crystal	symmetry	system	method	remark	effective mass of electrons [m_e]	measured
Sn₂SiGeO₈	Immm, no. 71	biaxially strained by -2.25% in the (001) plane	GLLB-SC	-	0.31	-
SnMgO₂	Amm2, no. 38	-	PBE+D3(BJ)	-	0.23	-
corundum-type Ga₂O₃	-	biaxially strained by +0.5% in the (0001) plane	PBE	-	0.20	Ga2O3 (alpha (corundum, rhombohedral), R-3c): electron mass = 0.297 m_e (film, in the basal plane, infrared ellipsometry)
PbB₂SnO₆	R3̄, no. 148	-	PBE	-	0.52	-
Sn₄HfS₁₀	P3̄m1, no. 164	-	PBE+D3(BJ)	-	0.51	-
BiSb₃SeTe₅	R3m, no. 160	+1.5% [001] uniaxial strain	PBE+D3(BJ)	doubtful: the gap is so narrow that the bands may be inverted	0.22	-
Al₅In₃P₈	Cm, no. 8	-	BLYP+D3	doubtful	0.37	-
MgZnO2	P4/mmm	+1% uniaxial strain along [100]	LDA (VWN)	-	0.25	-
wurtzite CdS	-	biaxially strained by +2.4% in the (112̄0) plane	LDA	-	0.11	unstrained CdS (hexagonal, P63mc): electron mass = 0.21 m_e
Ta₂Mn₂O₇	Fd3̄m, no. 227	under biaxial strain of +1.6% in the (001) plane, other dimensions fixed	PBE	not the ground state	0.39	-
SnWO5	I4mm	-	PBEsol	-	1.00	-
Ca2HfO4	Pbam	-	PBE	-	0.66	-